Crystal, Space group, System, Theory, Bulk modulus B0 [GPa], lab value
Mn2PdNiSb2, R3m, -, MACE-MPA-0 (machine-learned potential), 97, -
Li2MgSiTe4, I-4, on the lattice of Li2MgGeTe4, GGA-PBEsol, 25, -
In2Al4Sb3As3, P3m1, -, PET-OMat-S (machine-learned potential), 48, -
HfIr3, Pm-3m, at 2 GPa, GGA-PBEsol, 321, HfIr3 (Pm-3m) at ambient pressure: bulk modulus 297.9 GPa (sound velocity)
RuAg7, I4/mmm, -, r²SCAN, 110, -
Zr2Ti2Mo3N7, R3m, -, PET-OMat-S (machine-learned potential), 269, -
β-MoNi4, -, -, r²SCAN, 249, -
Cr3Si, Fm-3m, -, optB86b-vdW, 213, -